Computed values

crystal & space group & system & expt. & theory & remark & result \\
\hline
BeGaAlTe4 & I-4 & - & - & r²SCAN+D4 & - & calculated max. energy gap near E$_F$ 1.338 eV; calculated gap between the highest occupied and lowest unoccupied levels 1.338 eV \\
Mg$_2$HgZnTe$_4$ & P3m1 & - & - & DFT (PBEsol) & - & calculated max. energy gap near E$_F$ 0.518 eV; calculated gap between the highest occupied and lowest unoccupied levels 0.518 eV \\
wurtzite BP & P63mc & Br substituting for P, 6.25% Br & undoped BP (F-43m): band gap 2.0 eV (298 K) & HSE06 hybrid DFT & doubtful: the cell's symmetry or starting geometry may have kept it from a lower structure & calculated max. energy gap near E$_F$ 0.983 eV; calculated gap between the highest occupied and lowest unoccupied levels 0.188 eV \\
In$_4$Se$_3$S & - & P replacing S (site 2 of 2) in a sheet, 1 out of 4 & - & HSE06 hybrid DFT & - & calculated max. energy gap near E$_F$ 1.108 eV; calculated gap between the highest occupied and lowest unoccupied levels 0.907 eV; net spin magnetisation per cell 1 μ_B; maximum spin magnetic moment on a single atom 0.400 μ_B \\
Nb3TeCl7 & - & neutral Cl vacancy (site 2 of 3) in a sheet, 33-atom cell & - & HSE12 & doubtful: differences from other cells or methods may come from unequal k-meshes, smearings or other settings & calculated max. energy gap near E$_F$ 0.587 eV; calculated gap between the highest occupied and lowest unoccupied levels 0.587 eV; maximum spin magnetic moment on a single atom 0.511 μ_B \\
Cd$_{10}$SSe$_5$Te$_4$ & P1 & As replacing Te (site 1 of 4), 1 out of 8 & - & HSE06 hybrid DFT & doubtful: a missing or small moment may come from starting with too little spin, or none & calculated max. energy gap near E$_F$ 0.738 eV; net spin magnetisation per cell 0.000 μ_B; maximum spin magnetic moment on a single atom 0.000 μ_B \\
Ba$_2$ZnO$_3$ & C2/c & Na replacing Ba (site 2 of 2), 1 out of 8 & - & r2SCAN meta-GGA & - & calculated max. energy gap near E$_F$ 3.280 eV; calculated gap between the highest occupied and lowest unoccupied levels 0.000 eV \\
Sc$_5$In$_2$GaN$_8$ & Cm & neutral N monovacancy (site 6 of 8), calculated in a cell of 32 atoms & - & HSE06 hybrid DFT & - & calculated max. energy gap near E$_F$ 1.409 eV; calculated gap between the highest occupied and lowest unoccupied levels 0.000 eV \\
YAgS$_2$ & P3m1 & Zn replacing Ag, 1 out of 9 & - & HSE06 hybrid DFT & - & calculated max. energy gap near E$_F$ 3.103 eV; calculated gap between the highest occupied and lowest unoccupied levels 0.000 eV \\
MgMoN2 & P63/mmc & Cd substituting for Mg, 1 in 8 & - & HISS & - & calculated max. energy gap near E$_F$ 1.297 eV; calculated gap between the highest occupied and lowest unoccupied levels 1.297 eV \\
tin monosulfide & P2$_1$/m & - & SnS (Pnma): band gap 1.01 eV (powder, diffuse reflectance spectroscopy) & HSE06 hybrid DFT & - & calculated max. energy gap near E$_F$ 0.659 eV; calculated gap between the highest occupied and lowest unoccupied levels 0.659 eV \\
AgMnInTe$_3$ & P1 & - & - & HSE06 hybrid DFT & - & calculated max. energy gap near E$_F$ 1.277 eV; calculated gap between the highest occupied and lowest unoccupied levels 1.277 eV; maximum spin magnetic moment on a single atom 4.464 μ_B \\
SrInP & P3m1 & - & - & HSE06 hybrid DFT & - & calculated max. energy gap near E$_F$ 0.919 eV; calculated gap between the highest occupied and lowest unoccupied levels 0.919 eV \\
BiSeO & I4/mmm & P substituting for O, 1 in 10 & - & HSE06 hybrid DFT & - & calculated max. energy gap near E$_F$ 1.002 eV; calculated gap between the highest occupied and lowest unoccupied levels 0.000 eV \\
silica & C2/m & Al replacing Si (site 2 of 3), 1 out of 12 & undoped SiO2 (amorphous, fused silica): band gap 9.0 eV (298 K) & DSH & - & calculated max. energy gap near E$_F$ 6.372 eV; calculated gap between the highest occupied and lowest unoccupied levels 4.200 eV; net spin magnetisation per cell 1 μ_B; maximum spin magnetic moment on a single atom 0.699 μ_B \\
cubic zirconium vanadate & Pa$\bar{3}$ & - & optical gap 2.05 eV (ceramic, 298 K, UV-vis absorption) & MS0 & - & calculated max. energy gap near E$_F$ 3.019 eV; calculated gap between the highest occupied and lowest unoccupied levels 3.019 eV \\
LaInOSe$_2$ & Aem2 & - & - & M06-SX & - & calculated max. energy gap near E$_F$ 2.138 eV; calculated gap between the highest occupied and lowest unoccupied levels 2.138 eV \\
Cd$_5$HgTe$_6$ & P1 & neutral antisite Hg on the Te sublattice (site 1 of 6), calculated in a cell of 24 atoms & - & HSE06 hybrid DFT & doubtful & calculated max. energy gap near E$_F$ 0.871 eV; calculated gap between the highest occupied and lowest unoccupied levels 0.316 eV \\
Au$_3$VSe$_4$ & P$\bar{4}$3m & S replacing Se, 1 out of 16 & - & HSE06 hybrid DFT & - & calculated max. energy gap near E$_F$ 1.259 eV; calculated gap between the highest occupied and lowest unoccupied levels 1.259 eV \\
Ba2TiO4 & P21/c & Sc substituting for Ba (6-fold site), 1 in 8 & - & DFT (PBEsol) & - & calculated max. energy gap near E$_F$ 3.409 eV; calculated gap between the highest occupied and lowest unoccupied levels 0.478 eV \\
Sr2AuBiO6 & C2/m & neutral Au vacancy, 50-atom cell & - & DSH & - & calculated max. energy gap near E$_F$ 1.889 eV; calculated gap between the highest occupied and lowest unoccupied levels 1.135 eV; net spin magnetisation per cell 3 μ_B; maximum spin magnetic moment on a single atom 0.767 μ_B \\
TlCdZrF7 & Cmcm & - & - & DD-RSH-CAM & - & calculated max. energy gap near E$_F$ 8.470 eV; calculated gap between the highest occupied and lowest unoccupied levels 8.470 eV \\
In$_6$Al$_2$P$_5$Sb$_3$ & Pm & - & - & HSE06 hybrid DFT & - & calculated max. energy gap near E$_F$ 0.251 eV; calculated gap between the highest occupied and lowest unoccupied levels 0.251 eV \\
Ca$_2$NiTe$_4$O$_{10}$Cl$_2$ & P$\bar{1}$ & - & - & HSE06 hybrid DFT & - & calculated max. energy gap near E$_F$ 4.456 eV; calculated gap between the highest occupied and lowest unoccupied levels 4.456 eV; maximum spin magnetic moment on a single atom 1.719 μ_B \\